Compound	Space group	System	Method	Remark	Result	expt.
CdAuAgMgCa	C2221	-	MS1	-	DOS within ~0.2 eV of EF 0.452 states/eV per atom	-
Ca4PCl5	C2/m	-	r²SCAN	-	volume 27.5 A^3/atom	-
Al3BN2P2	P-4m2	-	RPA@r2SCAN	-	formation energy -0.90 eV/atom	-
Sc2CF2	R-3m	+2.25% biaxial strain in the (0001) plane, other dimensions held	rVV10	without LO-TO splitting	maximum zone-center phonon frequency (no LO-TO splitting) 622 cm⁻¹	-
Au4MnHf	P4/mmm	-	MACE-MPA-0 (machine-learned potential)	-	incompressibility 151 GPa	-
Heusler ScPd2Sn	Fm-3m	+2% uniaxial strain along [001]	r²SCAN	-	volume 17.5 A^3/atom	unstrained ScPd2Sn (Fm-3m): volume 17.19 Å³/atom (diffraction)
Pb3SnSSe3	R3m	-	r²SCAN	-	volume 28.2 A^3/atom	-
BaAgIn6	P4/mmm	-	r²SCAN	doubtful	DOS within ~0.2 eV of EF 0.275 states/eV per atom	-
Y4Fe4B3C	I4mm	-	HSE06	-	formation energy -0.13 eV/atom	-
Ti2Au3	C2/m	-	LDA	-	net magnetic moment μ 0.15 μ_B/atom	-
Ac4Se3STe2	Cm	-	r²SCAN	-	volume 35.5 A^3/atom	-
FeV3Nb2	R-3m	-	SevenNet-l3i5 (machine-learned potential)	-	incompressibility 181 GPa	-
Al2InN3	P3m1	at 1.5 GPa	HSE06	-	theoretical electronic band gap 2.35 eV	-
ZnNiLa2	Amm2	at 1.5 GPa	HSE06	-	DOS within ~0.2 eV of EF 0.720 states/eV per atom; ⟨vF⟩ 2.586 10⁵ m/s	-
Cu2BaGeS3Se	P1	-2% biaxial strain in the (100) plane	r²SCAN	-	softest optical mode frequency at q = 0 (negative if unstable) 30.66 cm⁻¹	-
AlGa3N3As	Pm	+1.2% biaxial strain in the (001) plane	r²SCAN	-	softest optical mode frequency at q = 0 (negative if unstable) 72.06 cm⁻¹	-
CuGePSe	R3m	-	PBEsol	metallic, and in good metals electrons carry most of the heat; the lattice part leaves out scattering by electrons, so may be too high	softest optical mode frequency at q = 0 (negative if unstable) 59.31 cm⁻¹; Tr(κL)/3 at 300 K 14.90 W/(m·K); phonon thermal conductivity κph in the plane normal to c at 300 K 15.76 W/(m·K); orientation-averaged phonon thermal conductivity at 300 K for isotopically pure material 15.44 W/(m·K)	-
CdZn2BeS4	P-42m	-	PET-OMAD-S+D3(BJ) (machine-learned potential)	-	C44 43.94 GPa; νH 0.325; polycrystalline longitudinal sound velocity 5.379 km s⁻¹; polycrystalline shear wave velocity 2.740 km s⁻¹; Debye temperature (elastic) 345.4 K	-
HfCuGe	P4/nmm	-	PBEsol	-	formation energy -0.57 eV/atom	-
BaWO3	Pm-3m	-	AM05	-	DOS within ~0.4 eV of EF 0.338 states/eV per atom	-
ordered InP0.4As0.4Sb0.2	Cm	-	HISS+SOC	-	theoretical smallest valence-to-conduction band gap at the same k-point 0.800 eV; orientationally averaged effective hole mass (harmonic average) 0.124 m₀	-
AlBN2	Pm	+1.5% biaxial strain in the (100) plane	r2SCAN+rVV10	-	distance from N to its farthest first-shell neighbor 1.628 Å; out-of-plane strain ε⊥ for the (100) orientation -0.687 %	-
Ga3Ti4Si5	Cm	-	PET-OMat-S (machine-learned potential)	-	softest optical mode frequency at q = 0 (negative if unstable) 109.4 cm⁻¹	-
AlZr3CN	P-3m1	-	r²SCAN	-	volume 15.5 A^3/atom	-
B5N4P	I-4	-	GFN1-xTB (tight binding)	-	volume 7.0 A^3/atom	-
Ga2Al2BiSb3	C2	-	r²SCAN	-	orientationally averaged effective hole mass (harmonic average) 0.094 m₀; highest Γ-point phonon frequency of the simulation cell 313.6 cm⁻¹; energy relative to the composition-weighted average of GaAlBi2 and GaAlSb2 in their I-42d forms 3.636 meV per atom	-
ScNaSSe	P3m1	-	PBEsol	-	softest optical mode frequency at q = 0 (negative if unstable) 103.4 cm⁻¹	-
ordered Sr0.25Ba0.75S	R-3m	-	LDA	without LO-TO splitting	maximum zone-center phonon frequency (no LO-TO splitting) 260 cm⁻¹	-
B3PAsSb	P3m1	-	PET-MAD-S 1.6 (machine-learned potential)	-	volume 14.4 A^3/atom	-
copper cobalt tin selenide (Cu2CoSnSe4)	I-42m	-	PBEsol+SOC	-	net magnetic moment μ 0.00 μ_B/atom	-
KNa3Se2	P-4m2	-	r²SCAN	-	theoretical smallest valence-to-conduction band gap at the same k-point 2.585 eV	-
CaIrRuSn2	I-4m2	-	PBEsol+DMFT	-	theoretical electronic band gap 0.00 eV	-